1. In2GeS5 (C2/m): r2SCAN+rVV10 calculated band gap Eg 1.57 eV
2. CuSn(OH)6 (P-1): HSE06 hybrid DFT calculated band gap Eg 3.86 eV
3. zinc orthophosphate (P2_1/c): HSE06 hybrid DFT calculated band gap Eg 5.53 eV
4. Be6Al2O9 (P-31m): HSE06 hybrid DFT calculated band gap Eg 8.70 eV
5. Sc2Ge2TeF13 (P-1): HSE06 hybrid DFT calculated band gap Eg 2.29 eV
6. Mg6Bi3As (P-3m1): HSE06 with spin-orbit coupling calculated band gap Eg 0.13 eV
7. andalusite (Al2SiO5): HSE06 hybrid DFT calculated band gap Eg 6.85 eV; vs observed: band gap 9.2 eV (andalusite, 300 K, normal-incidence specular reflectance)
8. FeAsTe (Pbca): HSE06 hybrid DFT calculated band gap Eg 1.73 eV
9. palladium(II) disulfate (P2_1/c): HSE06 hybrid DFT calculated band gap Eg 2.09 eV
10. B1 calcium selenide: HSE06 hybrid DFT calculated band gap Eg 3.00 eV; vs observed: band gap 3.85 eV (NaCl type, single crystal, 2 K, indirect, X conduction band to Γ valence band)
11. In2TeS5 (P3m1): r2SCAN+rVV10 calculated band gap Eg 0.42 eV
12. Ir2Zn3Sn5 (C2/c): r2SCAN meta-GGA calculated band gap Eg 0.00 eV
13. La2Ga2O3 (P-3m1), treated as non-magnetic: r2SCAN meta-GGA calculated band gap Eg 0.00 eV
14. Sr3VO5 (Pcca): r2SCAN+U calculated band gap Eg 0.22 eV
15. Ba(O2)Cl (P-4m2): r2SCAN meta-GGA calculated band gap Eg 0.46 eV
16. MgZr(BO3)2 (R-3): HSE06 hybrid DFT calculated band gap Eg 6.07 eV
17. Cs2NiFeO4 (P222_1): HSE06 hybrid DFT calculated band gap Eg 3.23 eV
18. MgTcB4 (Cmmm): HSE06 hybrid DFT calculated band gap Eg 0.00 eV
19. BaZrN2 (P4/nmm): HSE06 hybrid DFT calculated band gap Eg 2.07 eV; vs observed: band gap 1.97 eV (polycrystal, optical absorption edge)
20. ZrNbMn3Zn (P-3m1): r2SCAN meta-GGA calculated band gap Eg 0.00 eV
21. FeO(O2) (Imma): HSE06 hybrid DFT calculated band gap Eg 0.00 eV
22. Ca3HfO5 (P-1): r2SCAN meta-GGA calculated band gap Eg 4.20 eV
23. B4O5S (C2): HSE06 hybrid DFT calculated band gap Eg 5.05 eV
24. CsFeSe2 (C2/c): r2SCAN+rVV10 calculated band gap Eg 1.14 eV